Calculated properties

1. gallium arsenide GaAs, Ta in an interstitial position: DD-RSH-CAM (2+/1+) double donor level above the valence band 1.02 eV, (2+/1+) double donor level below the conduction band 0.51 eV, (1+/0) donor level above the valence band 1.38 eV, donor ionization energy (1+/0) 0.15 eV
2. PrHo3S6 (space group P21/m), Ho on Pr's site: r2SCAN with HSE06 band edges (remark: 4f levels left out) (2+/0) transition level above the valence band 0.06 eV, (2+/0) transition level below the conduction band 1.73 eV
3. orthorhombic europium zirconium selenide EuZrSe₃ (space group Pnma), Si at infinite dilution: r²SCAN (remark: it replaces Zr; with a chemical potential of -3.01 eV for the replaced atom) solution energy relative to the elemental solute 1.03 eV
4. RbC2N7O6 (space group P-1), (100) surface, ending in half a plane of O over O: r²SCAN Δz of surface O (positive away from the slab center) -0.07 Å
5. Sc₂Ge₀.₇Si₁.₃O₇ (space group C2/m), random mixed crystal: HSE calculated energy gap 6.42 eV
6. magnesium oxide MgO, complex of a N substitutional on O and a Sc substitutional on Mg: HSE Eb (N_O[1+] + Sc_Mg[1+] → (N_O-Sc_Mg)[2+], positive means attraction) -0.59 eV, Eb (N_O[0] + Sc_Mg[1+] → (N_O-Sc_Mg)[1+], positive means attraction) 0.07 eV, Eb (N_O[1-] + Sc_Mg[1+] → (N_O-Sc_Mg)[0], positive means attraction) 1.00 eV
7. triclinic Ag₂AsCuO₄ (space group P1), O vacancy, 1a site (0.75, 0.38, 0.77), most favorable growth conditions for the defect: r2SCAN with HSE06 band edges (remark: further charges may be stable) defect formation energy at mid-gap 0.87 eV
8. chalcopyrite CdSb₂Si, interstitial Si: r2SCAN+rVV10 with HSE06 band edges emission linewidth at 300 K for electron capture by the +2 charge state 0.18 eV
9. geikielite (MgTiO3) (space group R-3): r²SCAN enthalpy of formation -3.24 eV per atom; vs experiment: formation enthalpy -3.26 eV/atom (298 K, Kubaschewski's thermochemical tables)
10. monoclinic Mn₂Co₂Al₇ intermetallic (space group C2/m), Ru at infinite dilution: r²SCAN (remark: it replaces Co; with a chemical potential of -1.03 eV for the replaced atom) solution energy relative to the elemental solute -1.68 eV
11. monoclinic calcium indium fluoride CaIn₂F₈ (space group C2/m), interstitial In: HSE (3+/1+) transition level above the valence band 4.54 eV, (3+/1+) transition level below the conduction band 2.36 eV
12. WRu3 (space group P-6m2), (10-10) surface, ending in WRu over 2 Ru and, on the other side, ending in 2 Ru over WRu: r²SCAN mean surface excess energy per unit area 2.87 J/m², average isotropic surface stress (positive = tensile) 4.2 N/m
13. hexagonal Se₄Te₂W₃ (space group P6̄m2), Sm substitutional on W, 2h (1/3, 2/3, z) site with z = 0.33: r2SCAN+rVV10 with HSE06 band edges (remark: further charges may be stable; 4f levels left out) acceptor ionization energy (0/1-) 0.12 eV, (0/1-) acceptor level below the conduction band 0.97 eV
14. tetragonal barium yttrium oxide Ba₃Y₂O₆ (space group I4/mmm), Zr substitutional on Y, defect formation energy minimized over growth conditions: r2SCAN with HSE06 band edges ΔEf(q = +1) with the Fermi energy at the VBM -3.31 eV, ΔEf(q = 0) with the Fermi energy at the VBM 0.17 eV, ΔEf(q = -1) with the Fermi energy at the VBM 4.72 eV
15. CsCdBr3 (space group P63/mmc), Br vacancy, in the growth that favours it most: r2SCAN+rVV10 with HSE06 band edges (remark: further charges may be stable) defect formation energy at mid-gap 0.39 eV
16. orthorhombic TmNiGa₄ intermetallic (space group Cmcm), (112) surface, terminated by Ga over Ni: r²SCAN directionally averaged tensile surface stress 1.6 N/m